Computed values

Fe₂TiSi (space group Fm3̄m, #225), gap: G0W0, wavelength: 589, thickness: 500 / G0W0 from r²SCAN / theoretical target G0W0 bandgap for the scissors-shifted spectrum 0.88 eV [measured: Fe2TiSi (full Heusler L2_1, Fm-3m): band gap 0.4 eV (film, 300 K, optical absorption)]
ordered Mg₀.₅Zn₀.₅Al₂O₄ (space group R3̄m, #166), gap: G0W0, wavelength: 193, thickness: 500 / G0W0 from r²SCAN / theoretical target G0W0 bandgap for the scissors-shifted spectrum 7.62 eV